Formula  Space group  Case  Functional  Remark  Result  expt.
SrAl2As2  P63/mmc  -  DFT (PBEsol)  -  lowest Γ-point phonon frequency excluding acoustic modes (imaginary reported as negative) 43.66 cm⁻¹  -
Ga6N4PAs  P3m1  -  MGGAC  -  computed band gap 0.0 eV  -
Ba2Lu2O5  P4/mmm  at 12 GPa  DFT (PBEsol)  -  lowest Γ-point phonon frequency excluding acoustic modes (imaginary reported as negative) 62.55 cm⁻¹; average electronic part of the relative permittivity 4.676; static refractive index n(0) averaged over directions 2.162; double refraction (ne − no) 0.057  -
LaAuN  P4/nmm  -  TPSS  -  density of states within about 0.2 eV of the Fermi energy 0.322 states/eV per atom  -
C49 zirconium disilicide  -  at 3 GPa  r2SCAN meta-GGA  -  lattice parameter a 3.666 angstrom; b lattice parameter 14.70 angstrom; c 3.647 angstrom; crystal density 4.982 g/cc; average nearest-neighbour interatomic distance 2.557 angstrom; shortest Si–neighbor distance in the first coordination shell 2.383 angstrom  ZrSi2 (Cmcm): a = 3.706, b = 14.735, c = 3.672 Å (diffraction, on the paper's own axes); ZrSi2 (orthorhombic, Cmcm) at ambient pressure: density = 4880 kg/m³
MgPb4S5  R3m  -  rev-vdW-DF2  doubtful: it includes the strain energy of another functional's geometry  formation energy -0.6 eV atom⁻¹  -
ordered Ga0.5Al0.25In0.25As0.75Sb0.25  Cm  -  HSE06 hybrid DFT  -  computed direct gap Eg,dir 0.979 eV  -
LaCuSn  F-43m  -  MS2  -  density of states within about 0.2 eV of the Fermi energy 0.117 states/eV per atom  -
yavapaiite-type BaGeP2O8  -  -  HSE06 hybrid DFT  -  atomic volume 13 Å3/atom  volume = 12.95 Å³/atom (293 K, diffraction)
Al6PAs2Sb3  P3m1  -  DFT-LDA  doubtful: the gap is so narrow that the bands may be inverted  hole effective mass (harmonic mean over directions) 0.249 m₀  -
Mg4PdGa  I422  -  DFT (PBEsol)  -  formation energy -0.4 eV atom⁻¹  -
BeZnSe2  P3m1  -4.5% uniaxial strain along [0001]  DFT (PBEsol)  -  lowest Γ-point phonon frequency excluding acoustic modes (imaginary reported as negative) 65.92 cm⁻¹; direction-averaged lattice contribution to the thermal conductivity at 300 K 22.02 W m⁻¹ K⁻¹; κ_lat ⊥ c at 300 K 24.57 W m⁻¹ K⁻¹; c-axis lattice thermal conductivity at 300 K 16.92 W m⁻¹ K⁻¹; mean phonon thermal conductivity κph at 300 K, excluding phonon-isotope scattering 24.14 W m⁻¹ K⁻¹  -
FeNi2CuN  P4/mmm  -  DFT (PBEsol)  -  magnetic moment per atom 0.6 μ_B/atom  -
VPd2Cu  P4/mmm  -  DFT (PBEsol)  without LO-TO splitting  top zone-centre optical mode 267 cm⁻¹  -
Rb2HOBr  P21/m  -1% uniaxial strain along [001]  rev-vdW-DF2  -  computed direct gap Eg,dir 3.360 eV  -
ordered Sc0.25In0.25Al0.5N  P-4m2  -2.4% biaxial strain in the (100) plane  HSE06 hybrid DFT  -  computed band gap 3.1 eV  -
Zn3Al  P-6m2  -  WC  -  density of states within about 0.2 eV of the Fermi energy 0.374 states/eV per atom  -
TlPd5As  P4/mmm  -  optB86b-vdW  -  density of states within about 0.2 eV of the Fermi energy 0.162 states/eV per atom  -
ordered GeS0.4Se0.4Te0.2  R3m  -  B3LYP+SOC  -  computed direct gap Eg,dir 0.974 eV  -
Ta3TiW4  Cmmm  -  DFT (PBEsol)  -  B0 246 GPa  -
titanium tritelluride  P21/m  -  vdW-DF3-opt1  -  density of states within about 0.4 eV of the Fermi energy 0.412 states/eV per atom  -
RuAl  Amm2  -  DFT (PBEsol)  -  computed band gap 0.0 eV  RuAl (Pm-3m): band gap = 0 eV (metallic, no gap)
In2AlPAs2  Cm  -  PET-OMAD-S (machine-learned potential)  -  atomic volume 25 Å3/atom  -
Ta2Nb2AsN3  Pmm2  -1.6% biaxial strain in the (001) plane  r2SCAN meta-GGA  doubtful: the gap is so narrow that the bands may be crossed or inverted  computed direct gap Eg,dir 0.406 eV  -